Calculated properties

LDA gives D022 titanium trialuminide (biaxial ε_∥ = -0.75%, (001) plane) a lowest optical phonon at the zone centre (negative if imaginary) of 206.8 cm⁻¹. PBE predicts that rock-salt strontium sulphide (space group Fm-3m, no. 225) (biaxial ε_∥ = -0.75%, (001) plane) has a calculated smallest direct gap of 2.854 eV. Experiment gives unstrained SrS (NaCl type, Fm-3m) a smallest direct gap of 4.83 eV (single crystal, 2 K, direct gap at X point). PBEsol gives half-Heusler titanium nickel stannide (remark: without LO-TO splitting) a top optical phonon of 254 cm⁻¹. Experiment gives TiNiSn (F-43m) a highest zone-centre phonon of 255 cm⁻¹ (Raman spectroscopy). r2SCAN gives hcp Cd (space group P63/mmc) a density of states within about 0.2 eV of the Fermi level of 0.264 states/eV per atom and a mean Fermi velocity of 12.39 10⁵ m/s. PBEsol gives rock-salt HfC (space group Fm-3m) a resistivity at 300 K of 13.4 μΩ cm. When it is measured, the resistivity is 37 μΩ cm (298 K). PBE gives InGaN2 (space group P3m1, no. 156) (biaxial ε_∥ = +2.4%, (0001) plane) a calculated smallest direct gap of 0.161 eV. Experiment gives In0.5Ga0.5N (alloy, wurtzite, P63mc) a band gap of 1.75 eV (film, 295 K, optical absorption). PBEsol gives LiBGeS4 (space group I-4, no. 82) a volume of 18.7 Å³ per atom. PBE+D3 predicts that zinc-blende AlP (space group F-43m) (+1% biaxial strain in the (001) plane) has a volume of 20.7 Å³ per atom.